Calculated properties

Task: estimate the PET-MAD-S 1.6 (machine-learned potential) result for Cl6Na2SnZn (R3).
Answer: E_form -1.56 eV/atom

In experiments on BiO4Ta (Pnna), the volume is 13.72 Å³/atom (diffraction).
Task: estimate the WC result for BiO4Ta (I4_1/a).
Answer: volume 13.4 Å³/atom

Task: estimate the PBEsol result for AuClRb2 (R-3m).
Answer: Debye temperature ΘD from the average sound velocity 119.2 K

Task: estimate the PBEsol result for NbTa3W2 (Cmm2).
Answer: ρ(300 K) 13.5 μΩ-cm

Measurements on GaP (F-43m) find a band gap of 2.24 eV (300 K).
Task: estimate the revTPSS result for GaP (P42/mnm).
Answer: calculated VBM–CBM gap 1.16 eV

Q: What does r²SCAN give for Be2Cd3STe4 (Imm2)?
A: The electron band mass is 0.16 m_0.

In the lab, Ag0.5Au0.5 (alloy, Fm-3m) shows a formation enthalpy of -0.95 kcal/mol (solid solution).
Task: estimate the HSE06 result for AgAu (P4/nmm) (remark: doubtful: it includes the strain energy of another functional's geometry).
Answer: E_form -0.02 eV/atom

Q: What does r2SCAN+D4 give for BaSrAgAuO4 (P-1)?
A: The volume is 16.6 Å³/atom.

Q: What does B3PW91 give for AlInPSb (Pmm2) (at 1 GPa)?
A: The calculated VBM–CBM gap is 1.30 eV.

Task: estimate the HSE06 result for Bi4GeMg2Si (I-4).
Answer: volume 33.5 Å³/atom

Task: estimate the r²SCAN result for Hf2Rh3Y (P4/mmm).
Answer: ρ(300 K) 30.7 μΩ-cm

Task: estimate the PBEsol result for AgCd2Zr (P4/mmm).
Answer: stiffness matrix element C13 86.70 GPa, stiffness matrix element C33 121.1 GPa, stiffness matrix element C44 58.03 GPa, intraband plasma frequency ωp (isotropic average) 4.761 eV, Drude plasma frequency for light polarized in the basal plane 5.182 eV and c-axis Drude plasma frequency 3.781 eV